Within PET-OMat-S+D3(BJ) (machine-learned potential), NaBO₂ in Cmc2₁, No. 36 (under uniaxial strain of -1.5% in the [010] direction) (remark: doubtful: it relaxed to a cell whose proportions differ from the given one's by over 8%; without LO-TO splitting) is found to have a highest Γ-point phonon frequency of 1438 cm-1. NbAu₃ in P4/nmm, No. 129 was studied in PET-OMat-S (machine-learned potential) (remark: without LO-TO splitting), where its highest Γ-point phonon frequency equals 189 cm-1. Ca₂SiO₄ in P2₁/m, No. 11 was studied in r2SCAN meta-GGA (remark: without LO-TO splitting), where its highest Γ-point phonon frequency equals 975 cm-1. Within GGA-PBEsol, Hf₂SiO in P6₃/mmc, No. 194 (biaxial ε∥ = +1.5%, (0001) plane) (remark: without LO-TO splitting) is found to have a highest Γ-point phonon frequency of 449 cm-1. Within GGA-PBEsol, Cu₂ZnSiSe₄ in I-42m, No. 121 (remark: without LO-TO splitting) is found to have a highest Γ-point phonon frequency of 398 cm-1. WPd₃ in I4/mmm, No. 139 (pressure: 5 GPa) was studied in SG4 (remark: without LO-TO splitting), where its highest Γ-point phonon frequency equals 239 cm-1. Within PET-OMat-S (machine-learned potential), Au₂HgSiTe₄ in I-42m, No. 121 (remark: without LO-TO splitting) is found to have a highest Γ-point phonon frequency of 304 cm-1. Within GGA-PBEsol, PbO₂ in Pnnm, No. 58 (pressure: 4.5 GPa) (remark: without LO-TO splitting) is found to have a highest Γ-point phonon frequency of 641 cm-1. When PbO2 (P42/mnm) at ambient pressure is measured, the highest zone-centre phonon is 653 cm⁻¹ (Raman). Within GGA-PBEsol, Sr₂ZnO₃ in Pnma, No. 62 (biaxial ε∥ = +2%, (100) plane) (remark: without LO-TO splitting) is found to have a highest Γ-point phonon frequency of 525 cm-1. Ti₃Ag in Pm-3n, No. 223 (biaxial ε∥ = -2%, (001) plane) was studied in HSE06 hybrid DFT (remark: without LO-TO splitting), where its highest Γ-point phonon frequency equals 320 cm-1. Within GGA-PBEsol, Fe3Al in Fm-3m (remark: without LO-TO splitting) is found to have a highest Γ-point phonon frequency of 369 cm-1. Within r2SCAN meta-GGA, BaHfSb2 in R-3m (on the lattice of BaHfAs2) (remark: without LO-TO splitting) is found to have a highest Γ-point phonon frequency of 188 cm-1.